Computed values

At the DFT-HSE06 level, Y2NdK3Se6 in C2/m (remark: 4f levels left out) shows a calculated band gap of 2.72 eV. According to r²SCAN+U, Sr10FeRu4O20 in I4/m has a calculated band gap of 0.00 eV. According to r²SCAN+U+rVV10, CuN4H12I4 in C2/m has a calculated band gap of 1.86 eV. According to r²SCAN+U, GaCu2TbSr2O7 in Ima2 (remark: 4f levels left out) has a calculated band gap of 1.21 eV. According to DFT-r2SCAN, Rh4Zr3Ge2Si2 in Immm has a calculated band gap of 0.00 eV. At the DFT-HSE06 level, In4Au6Sr in P-6 shows a calculated band gap of 0.00 eV. At the DFT-r2SCAN level, BeBa2O3 in Cmce shows a calculated band gap of 3.35 eV. At the DFT-HSE06 level, V3LaO9 in P21/m shows a calculated band gap of 4.20 eV. At the DFT-r2SCAN level, quaternary Heusler CoFeMnGe shows a calculated band gap of 0.00 eV. Measurements on it find a band gap of 0 eV (metallic, no gap). According to DFT-r2SCAN, Bi2IrMg8 in C2/m has a calculated band gap of 0.00 eV. According to DFT-HSE06, AlCdIO6 in P-31c has a calculated band gap of 3.91 eV. According to r²SCAN+U+rVV10, RuFeRbCl6 in C2 has a calculated band gap of 0.60 eV.